[r²SCAN0] tetragonal silver indium selenide: E_form = -0.65 eV/atom; vs measured: formation enthalpy -241.8 kJ/mol
[HSE06] BrCsI₂Pb (Pnma): E_form = -1.24 eV/atom
[r²SCAN0] CrCl₂ (chromium(II) chloride) (Pnnm): E_form = -1.70 eV/atom; vs measured: formation enthalpy -94.5 kcal/mol (orthorhombic, 298 K)
[vdW-DF3-opt2] NdB₄ (neodymium tetraboride) (P4/mbm): E_form = -0.59 eV/atom; vs measured: formation enthalpy -266 kJ/mol (give or take 0.016, at 298 K)
[PBE0] CuFeSe₂ (copper iron selenide) (P4̄2m): E_form = -0.48 eV/atom
[SCAN] Cs2ZnGe3S8 (P21/c) (remark: it relaxed far from the starting structure): E_form = -0.85 eV/atom
[rev-vdW-DF2] 1T-ZrSe2 (P-3m1): E_form = -1.37 eV/atom
[r²SCAN-L] KSb (potassium antimonide) (P2₁/c): E_form = -0.56 eV/atom; vs measured: formation enthalpy -82.42 kJ/mol (298.15 K, National Bureau of Standards selected value)
[optB86b-vdW] paraelectric SbSI (Pnma): E_form = -0.36 eV/atom; vs measured: SbSI (phase not stated): formation enthalpy -25.4 kcal/mol (vapour pressure measurement)
[LAK] Hf₅Sn₃ intermetallic (P6₃/mcm): E_form = -0.30 eV/atom
[rVV10] paramelaconite (Cu₄O₃): E_form = -0.64 eV/atom
[LAK] TbScO3 (Pnma): E_form = -3.85 eV/atom
[revTPSS] beta-triniobium octabromide (remark: it relaxed far from the starting structure): E_form = -0.98 eV/atom
[r²SCAN+rVV10] Li₂O₆TeW (P2₁/c): E_form = -2.05 eV/atom
[PBEsol] half-Heusler HfCoSb (F-43m): E_form = -0.75 eV/atom
[r²SCAN+rVV10] TiBr₂ (titanium dibromide) (P3̄m1): E_form = -1.36 eV/atom; vs measured: formation enthalpy -405.43 kJ/mol (powder, 298 K)
[vdW-DF3-opt2] Cu₂ZnSnSe₄ (CZTSe) (I4̄2m): E_form = -0.36 eV/atom; vs measured: Cu2ZnSnSe4 (I-4): formation enthalpy -392 kJ/mol, or -0.5079 eV/atom (calorimetry of direct synthesis from the elements)
[B3LYP] matlockite-type BaClF (P4/nmm): E_form = -3.58 eV/atom
[r²SCAN+D3] cubic barium titanate: E_form = -3.45 eV/atom; vs measured: BaTiO3 (P4mm): formation enthalpy -1659.8 kJ/mol (298 K)
[r²SCAN0] CsCl-type cesium auride (Pm3̄m): E_form = -0.35 eV/atom
[rVV10] chalcopyrite AgFeSe₂ (I4̄2d): E_form = -0.12 eV/atom
[PBEsol] MgB₄ (magnesium tetraboride) (Pnma): E_form = -0.14 eV/atom; vs measured: formation enthalpy -105.1 kJ/mol (298 K)
[MS2] Ba₂InSbSe₅ (Cmc2₁): E_form = -1.26 eV/atom
[optB88-vdW] Cd3As2 (I41/acd): E_form = -0.08 eV/atom; vs measured: formation enthalpy -41.84 kJ/mol (298.15 K)
[vdW-DF3-opt2] gillespite (BaFeO₁₀Si₄): E_form = -2.74 eV/atom
[AM05] β-FeB (Pnma): E_form = -0.46 eV/atom; vs measured: formation enthalpy -70 kJ/mol, or -0.363 eV/atom (approximate value)
[r²SCAN+rVV10] Au₂HfAl intermetallic (Fm3̄m): E_form = -0.52 eV/atom
[BEEF-vdW] RbPb₂Cl₅ (rubidium lead chloride) (P2₁/c): E_form = -1.56 eV/atom
[PBE+D3] H3PO4 (P21/c): E_form = -1.55 eV/atom; vs measured: formation enthalpy -1286 kJ/mol (298 K)
[PET-OMat (a learned potential that was trained on PBE), at its own relaxed structure and not DFT's] NiAs-type AuSn: E_form = -0.21 eV/atom; vs measured: formation enthalpy -30.5 kJ/mol, or -0.158 eV per atom (at 273 K, by metal solution calorimetry)
[r²SCAN+rVV10] PdGa (P213): E_form = -0.67 eV/atom; vs measured: formation enthalpy -143.2 kJ/mol (powder, direct synthesis calorimetry)
[HSE06+D3] CaTiSiO5 (C2/c): E_form = -3.25 eV/atom; vs measured: CaTiSiO5 (P21/c): formation enthalpy -613.6 kcal/mol (298 K)